[SevenNet-0 (machine-learned potential)] Heusler MnFe₂Ge (remark: not the ground state): volume = 11.6 Å³ per atom
[MS2] tin lead silicide SnPbSi (P3m1) (remark: doubtful: it includes the strain energy of another functional's geometry): energy of formation = 0.39 eV per atom
[PBE+D3(BJ)] ordered ZnSe₀.₅Te₀.₅ (P3m1): calculated band gap = 0.62 eV [experiment: ZnSe0.5Te0.5 (alloy, F-43m): band gap 2.3 eV]
[PET-OMat-S (machine-learned potential)] Ta3Nb3Si4 (Amm2), +1.6% biaxial strain in the (001) plane, other dimensions held: energy relative to the unstrained cell = 10.82 meV/atom, mean in-plane stress, positive in tension = 6.551 GPa
[optB86b-vdW] bcc Ta: bulk modulus = 204 GPa [experiment: bulk modulus 194 GPa (isothermal, pressure derivative fixed from ultrasonics, diamond anvil cell XRD)]
[DFT (PBE)] vanadium tantalum selenide VTaSe₄ (P6̄m2), (0001) in-plane biaxial strain of -2%: net moment = 0.16 μB per atom
[GW (G0W0 from PBE)] Sr3AsSb (Pm-3m): calculated smallest direct gap = 0.639 eV
[GLLB-SC] ordered GeS₀.₂₅Se₀.₇₅ (Cm): mean electron mass = 0.26 electron masses
[DFT (PBE)] lanthanum iron scandium oxide La₂FeScO₆ (P4/mmm), external pressure of 20 GPa: volume = 11.3 Å³ per atom
[DFT (PBE)] W2PtNi (C2/m): volume = 14.8 Å³ per atom
[DFT (PBE)] Sn₂GeSeTe₂ (P2₁/m): calculated band gap = 0.21 eV
[DFT (PBEsol)] strontium niobium tin oxide Sr₂NbSnO₆ (P4/mmm): volume = 13.3 Å³ per atom
[DFT (PBE)] titanium tantalum oxide TiTaO₄ (P4̄m2): net moment = 0.15 μB per atom
[rev-vdW-DF2] ordered Sn₀.₅Ge₀.₅Se (Pmc2₁): lattice constant a = 4.030 Å, lattice constant b = 4.447 Å, lattice constant c = 11.30 Å, density = 5.728 g/cm³, mean distance to the nearest neighbour = 2.637 Å, shortest distance from Sn to its first shell of neighbours = 2.803 Å
[DFT (LDA)] manganese lead chloride MnPbCl₆ (R3), keeping the MnGeCl₆ lattice: largest spin moment on one atom = 2.595 μB
[LDA (VWN)] YLuSe2F2 (R-3m): calculated band gap = 1.65 eV
[DFT (PBEsol)] SnS2, sheet: hole mass (harmonic mean over directions) = 0.446 m_e
[DFT (r2SCAN)] SmAsO₄ (I4₁/a), -3.6% [100] uniaxial strain: volume = 12.2 Å³ per atom
[WC] hafnium copper germanide Hf₃Cu₄Ge₂ (P6̄2m): density of states within about 0.2 eV of the Fermi level = 0.324 states/eV per atom
[DFT (PBEsol)] Al₃P₂As (P3m1), -2.4% biaxial (0001) strain at constant perpendicular cell length: static permittivity = 10.6
[DFT (LDA)] HfZr₆CN₆ (Cm), (100) in-plane biaxial strain of -0.75%: longest distance from Hf to its first shell of neighbours = 2.250 Å, strain normal to the (100) plane = 0.438 %
[DFT (PBEsol)] ordered Si₀.₅Ge₀.₂₅Sn₀.₂₅ (P4̄m2), (110) in-plane biaxial strain of -0.5%: volume = 23.9 Å³ per atom
[revTPSS] Al3B5N8 (Cm): calculated smallest direct gap = 2.884 eV
[vdW-DF] alpha-SnO, (001) in-plane biaxial strain of +2%: volume = 21.6 Å³ per atom [experiment: unstrained SnO (P4/nmm): volume 17.46 Å³/atom (diffraction)]